DFT results

formula & space group & case & theory & result & measured \\
\hline
strontium americium oxide Sr$_{2}$Am$_{2}$O$_{5}$ & #63 & - & r²SCAN & formation enthalpy -3.04 eV atom⁻¹ & - \\
(001) intermetallic NiCu$_{4}$Be$_{4}$Tl surface & #129 & - & r²SCAN & work function 3.96 eV & - \\
tungsten dinitride & #181 & - & r²SCAN & mean atomic volume 20.7 A^3/atom & WN2 (R-3m): volume = 13.18 Å³/atom (diffraction) \\
LiGdGeSiN$_{4}$ & #82 & - & HSE & computed electronic band gap 4.97 eV & - \\
intermetallic Ti$_{6}$InGa & #65 & - & r²SCAN & mean atomic volume 17.3 A^3/atom & - \\
scandium titanium tantalum carbide Sc$_{17}$Ti$_{4}$Ta$_{4}$C$_{21}$ & #2 & - & r²SCAN & ρ$_{calc}$ 5.24 g/cm³; N(E$_{F}$) 0.203 per eV per atom & - \\
magnesium monoxide & #187 & - & r²SCAN & computed electronic band gap 4.84 eV & MgO (rock-salt, Fm-3m): band gap = 8.0 eV (approximate value) \\
ScAlN2 & Pna21 & - & HSE & computed electronic band gap 4.24 eV & - \\
Si$_{5}$As$_{6}$O$_{25}$ & #1 & - & r²SCAN & ρ$_{calc}$ 3.44 g/cm³; ΔE vs. competing phases 36 meV atom⁻¹; cohesive energy 5.03 eV atom⁻¹ & - \\
potassium lithium chromium fluoride K$_{2}$LiCrF$_{6}$ & #225 & - & r2SCAN+U & ρ$_{calc}$ 3.33 g/cm³; ΔE vs. competing phases -37 meV atom⁻¹ & - \\
Be$_{2}$SnSiN$_{4}$ & #82 & - & r²SCAN & formation enthalpy -0.87 eV atom⁻¹ & - \\
scandium zirconium sulfide ScZr$_{2}$S & #86 & - & r²SCAN & K$_{0}$ 108 GPa & - \\
NaCl-type baria & - & - & r²SCAN & K$_{0}$ 76 GPa & bulk modulus = 74.06 GPa (298 K, isothermal) \\
KMg5InO7 & P2/m & - & HSE & computed electronic band gap 4.73 eV & - \\
lithium aluminum telluride Li$_{5}$AlTe$_{4}$ & #11 & (110) surface plane & r²SCAN & surface energy γ 0.27 J/m2 & - \\
CaHf2N2 & C2/m & - & r²SCAN & ρ$_{calc}$ 9.33 g/cm³; cohesive energy 6.23 eV atom⁻¹; N(E$_{F}$) 0.413 per eV per atom & - \\